Computed values

When ordered Zr₀.₅Hf₀.₅S₂ in No. 166 is calculated with DFT-r2SCAN, the cell volume per atom is 19.4 Å^3/atom.
In the lab, unstrained SnSb2Te4 (R-3m) shows a volume of 31.94 Å³/atom (diffraction). We ran rev-vdW-DF2 on SnSb₂Te₄ in No. 166 (+0.8% biaxial strain in the (0001) plane) and found that its cell volume per atom is 32.8 Å^3/atom.
We ran DFT-PBE on Ge₂CSe₆ in No. 21 (at 4.5 GPa) and found that its cell volume per atom is 27.6 Å^3/atom.
When Sn₄C₃Ge in No. 160 is calculated with rev-vdW-DF2, the cell volume per atom is 19.0 Å^3/atom.
When InAl₄P₃As₂ in No. 160 is calculated with GFN1-xTB (tight binding), the cell volume per atom is 22.4 Å^3/atom.
When ordered NiAs₀.₅Sb₀.₅ in No. 187 is calculated with DFT-PBEsol, the cell volume per atom is 15.4 Å^3/atom.
We ran PET-OMAD-S+D3(BJ) (machine-learned potential) on Al₃PAsSb in No. 156 (-1% uniaxial strain along [11-20]) and found that its cell volume per atom is 23.1 Å^3/atom.
We ran DFT-PBEsol on ZrTi2MoN4 in P4/mmm and found that its cell volume per atom is 10.2 Å^3/atom.
When Ru₄Ir₃ in No. 156 (at 3 GPa) is calculated with PET-OMAD-S (machine-learned potential), the cell volume per atom is 13.5 Å^3/atom.
When ordered Hf₀.₇₅Zr₀.₂₅O₂ in No. 111 (-3% uniaxial strain along [001]) is calculated with DFT-PBEsol, the cell volume per atom is 10.7 Å^3/atom.
When KCu4As2 in R-3m (+3% biaxial strain in the (0001) plane) is calculated with PW91, the cell volume per atom is 19.2 Å^3/atom.
We ran DFT-PBEsol on MgReSbBi in No. 139 and found that its cell volume per atom is 22.2 Å^3/atom.
We ran MACE-MPA-0 (machine-learned potential) on BNT in No. 146 (at 4 GPa) and found that its cell volume per atom is 11.7 Å^3/atom.
When ordered Sn₀.₂Si₀.₈C in No. 160 is calculated with DFT-PBE, the cell volume per atom is 11.6 Å^3/atom.
We ran MACE-MPA-0 (machine-learned potential) on MgCdZnO3 in Cm (+1.5% biaxial strain in the (001) plane) and found that its cell volume per atom is 13.9 Å^3/atom.
When LaYTa2O8 in C2 (-2.4% biaxial strain in the (100) plane) is calculated with SevenNet-l3i5 (machine-learned potential), the cell volume per atom is 13.0 Å^3/atom.
We ran PET-OMat-S (machine-learned potential) on PtSiCSn in No. 156 (at 12 GPa) and found that its cell volume per atom is 15.3 Å^3/atom.
We ran PET-OMat-S (machine-learned potential) on PbSnSTe in No. 160 (+1.2% biaxial strain in the (11-20) plane) and found that its cell volume per atom is 30.4 Å^3/atom.
When Ti₃V₃GeSi₂ in No. 174 is calculated with SevenNet-0 (machine-learned potential), the cell volume per atom is 14.6 Å^3/atom.
When MgIn₂Si₂ in No. 99 is calculated with DFT-PBEsol, the cell volume per atom is 24.9 Å^3/atom.
When HfRhGe in No. 189 (-2% uniaxial strain along [0001]) is calculated with DFT-r2SCAN, the cell volume per atom is 16.2 Å^3/atom.
We ran DFT-PBEsol on BaPtZnGa in No. 160 and found that its cell volume per atom is 24.0 Å^3/atom.
We ran PET-OMat-S (machine-learned potential) on VW₂N₃ in No. 155 and found that its cell volume per atom is 9.8 Å^3/atom.
Experiment gives GaP (F-43m) a volume of 20.24 Å³/atom (diffraction). We ran MACE-MPA-0 (machine-learned potential) on hexagonal gallium monophosphide and found that its cell volume per atom is 21.0 Å^3/atom.
In the lab, unstrained MoS2 (R3m) shows a volume of 17.68 Å³/atom (diffraction). When 3R-MoS2 in R3m (+1.2% uniaxial strain along [11-20]) is calculated with PBE+D3(BJ), the cell volume per atom is 17.3 Å^3/atom.
When ordered LiCl₀.₈Br₀.₂ in No. 139 is calculated with DFT-PBEsol, the cell volume per atom is 17.0 Å^3/atom.
In experiments on unstrained SiO2 (P3221), the volume is 12.58 Å³/atom (298 K, diffraction). When α-quartz SiO2 in P3221 (-1.2% biaxial strain in the (10-10) plane) is calculated with rigid-ion Morse (force field), the cell volume per atom is 12.4 Å^3/atom.
We ran DFT (LDA) on CdMnTe₂ in No. 123 (remark: not the ground state) and found that its cell volume per atom is 24.9 Å^3/atom.
We ran PBE+D3(BJ) on As₂P₅Cl₃ in No. 8 and found that its cell volume per atom is 22.1 Å^3/atom.
In the lab, YAs (Fm-3m) shows a volume of 24.21 Å³/atom (diffraction). We ran rev-vdW-DF2 on rock-salt yttrium monoarsenide and found that its cell volume per atom is 24.5 Å^3/atom.
We ran DFT-PBEsol on Sn₂Si₃C₂Ge₃ in No. 160 (+1.2% biaxial strain in the (0001) plane) and found that its cell volume per atom is 19.4 Å^3/atom.
When WSe3 in P4/ncc (-1% biaxial strain in the (001) plane) is calculated with PBE+D3(BJ), the cell volume per atom is 27.8 Å^3/atom.